{"compound": "BaCu2O2", "space_group": "No. 141", "system": "at 3 GPa", "method": "r²SCAN", "atomic volume [Å3/atom]": 15.9, "measured": "BaCu2O2 (I41/amd) at ambient pressure: volume = 16.48 Å³/atom (diffraction)"}
{"compound": "ZnHfS3", "space_group": "R-3c", "method": "GGA-PBEsol", "atomic volume [Å3/atom]": 20.4}
{"compound": "InAs", "space_group": "P63/mmc", "method": "PBEsol+D3(BJ)", "atomic volume [Å3/atom]": 22.1, "measured": "InAs (F-43m): volume = 27.79 Å³/atom (diffraction)"}
{"compound": "Sc6AlN7", "space_group": "Immm", "system": "-1.6% biaxial strain in the (001) plane", "method": "PET-OMAD-S (machine-learned potential)", "atomic volume [Å3/atom]": 10.5}
{"compound": "HfZrCuZn", "space_group": "No. 99", "method": "r2SCAN+SOC", "atomic volume [Å3/atom]": 17.5}
{"compound": "antiperovskite Ti3AlC", "system": "+1.2% biaxial strain in the (001) plane", "method": "GGA-PBEsol", "atomic volume [Å3/atom]": 14.5}
{"compound": "Sr2IrAuC", "space_group": "No. 123", "method": "r2SCAN+SOC", "atomic volume [Å3/atom]": 23.1}
{"compound": "TaVMn4Ga2", "space_group": "No. 139", "method": "GGA-PBEsol", "remark": "doubtful", "atomic volume [Å3/atom]": 12.5}
{"compound": "VPd", "space_group": "No. 123", "method": "GGA-PBEsol", "atomic volume [Å3/atom]": 13.6}
{"compound": "Ta2PtPd", "space_group": "No. 65", "method": "r²SCAN", "atomic volume [Å3/atom]": 16.1}
{"compound": "KRbAuBr3Cl", "space_group": "Pm", "method": "AM05", "atomic volume [Å3/atom]": 35.1}
{"compound": "Ta3Si4", "space_group": "No. 139", "method": "PET-OMat-S (machine-learned potential)", "atomic volume [Å3/atom]": 15.4}
{"compound": "LiGeAs", "space_group": "No. 160", "method": "GGA-PBEsol", "atomic volume [Å3/atom]": 19.8}
{"compound": "delta-AuSn", "space_group": "No. 194", "method": "r²SCAN", "atomic volume [Å3/atom]": 23.0, "measured": "volume = 22.35 Å³/atom (diffraction)"}
{"compound": "Cd2Zn4SeS5", "space_group": "No. 1", "system": "+2% uniaxial strain along [001]", "method": "Stillinger-Weber (force field)", "atomic volume [Å3/atom]": 22.1}
{"compound": "Ba2Ca2SbTe2Cl", "space_group": "No. 139", "method": "HSE", "atomic volume [Å3/atom]": 37.9}
{"compound": "AlGa3TiO8", "space_group": "No. 8", "system": "at 15 GPa", "method": "GGA-PBEsol", "atomic volume [Å3/atom]": 9.8}
{"compound": "InAl2P2Sb", "space_group": "No. 119", "method": "PET-OMat-S (machine-learned potential)", "atomic volume [Å3/atom]": 25.6}
{"compound": "C54 TiSi2", "space_group": "No. 70", "system": "-1.2% biaxial strain in the (001) plane", "method": "AM05", "atomic volume [Å3/atom]": 13.4, "measured": "unstrained TiSi2 (Fddd): volume = 14.14 Å³/atom (diffraction)"}
{"compound": "W3VSi2C6", "space_group": "No. 156", "method": "GGA-PBEsol", "atomic volume [Å3/atom]": 11.6}
{"compound": "CaAuZn2Sn", "space_group": "No. 107", "method": "r²SCAN", "atomic volume [Å3/atom]": 21.4}
{"compound": "Mg2Hg4TeSe5", "space_group": "No. 8", "method": "HSE", "atomic volume [Å3/atom]": 29.4}
{"compound": "V4N2AsSb", "space_group": "P-6m2", "method": "GGA-PBEsol", "atomic volume [Å3/atom]": 12.1}
{"compound": "Na2BaSiSe4", "space_group": "I-42m", "method": "r²SCAN", "atomic volume [Å3/atom]": 28.1}
{"compound": "Cr6AlSi", "space_group": "No. 123", "method": "PET-OMat-S (machine-learned potential)", "atomic volume [Å3/atom]": 12.5}
{"compound": "Co2FeSn", "space_group": "No. 123", "method": "BLYP", "atomic volume [Å3/atom]": 14.3}
{"compound": "MnCoRuSn", "space_group": "Pmmm", "method": "GGA-PBEsol", "atomic volume [Å3/atom]": 13.9}
{"compound": "Ti8LiPtCu2", "space_group": "C2/m", "method": "GGA-PBEsol", "remark": "doubtful: it relaxed to a cell whose proportions differ from the given one's by over 8%", "atomic volume [Å3/atom]": 15.2}
{"compound": "Ba2LuWO6", "space_group": "No. 12", "method": "GGA-PBEsol", "atomic volume [Å3/atom]": 14.2}
{"compound": "Hg2Mn2S3Te", "space_group": "Pm", "method": "optPBE-vdW", "atomic volume [Å3/atom]": 24.7}
{"compound": "Co2CuAl2", "space_group": "No. 8", "method": "r²SCAN", "remark": "doubtful", "atomic volume [Å3/atom]": 12.3}
{"compound": "PtNi2Si3", "space_group": "P4/mmm", "method": "BEEF-vdW", "atomic volume [Å3/atom]": 12.5}